First-principles data

crystal; symmetry; system; method; result; experimental value
ordered Hf0.75Zr0.25O2; Amm2, orthorhombic; -1.5% biaxial strain parallel to (010); PBEsol; "distance from Hf to its farthest first-shell neighbor 2.076 angstrom; ε⊥ (normal to the (010) plane) 1.211 %"; -
ordered Sb2Se0.75Te0.25; P3m1, trigonal; -2.4% biaxial strain parallel to (0001); r2SCAN; mean atomic volume 29.5 Å3/atom; -
ordered Cd0.8Mg0.2Te; Imm2, orthorhombic; -; PBE; hole effective mass (harmonic mean over directions) 0.222 m_e; -
ReO3-type tungsten trioxide; -; under uniaxial strain of +1.6% in the [001] direction; LAK; mean atomic volume 14.1 Å3/atom; unstrained WO3 (P21/c): volume 13.24 Å³/atom (diffraction)
calcium magnesium metasilicate diopside; -; -; PBEsol; static εr 8.6; static permittivity 8.3 (monoclinic C2/c, ceramic, at 8-12 GHz, corrected for porosity)
CuHfTiBi3; Pmm2, orthorhombic; -; PBEsol; "lattice parameter a 3.875 angstrom; b 3.990 angstrom; c-axis length 8.495 angstrom; D_calc 11.59 g/cm^3; ⟨dNN⟩ 2.884 angstrom; shortest center-to-vertex distance in the Ti coordination polyhedron 2.877 angstrom"; -
CdSnSSe; P4/mmm, tetragonal; -; MACE-MPA-0 (machine-learned potential); "single-crystal elastic constant C44 15.76 GPa; Hill-averaged Poisson ratio 0.322; longitudinal wave speed cL in a polycrystal 3.629 km/s; polycrystalline transverse sound velocity 1.858 km/s; θD from the mean sound velocity 213.7 K"; -
ZnGeO2; P4/nmm, tetragonal; -; rev-vdW-DF2; mean atomic volume 13.6 Å3/atom; -
SnZrSe4; -; two-dimensional (2D) nanosheet; LDA; DOS within ~0.2 eV of EF 0.203 states/eV per atom; -
TaMoS2Se2; P3m1, trigonal; -; PBE+D3(BJ); mean atomic volume 19.3 Å3/atom; -
AgInNCl; R3m; -; PBE; calculated bandgap 0.00 eV; -
VMoB4; Pmmm, orthorhombic; -; PBEsol; formation energy from the elements -0.56 eV atom⁻¹; -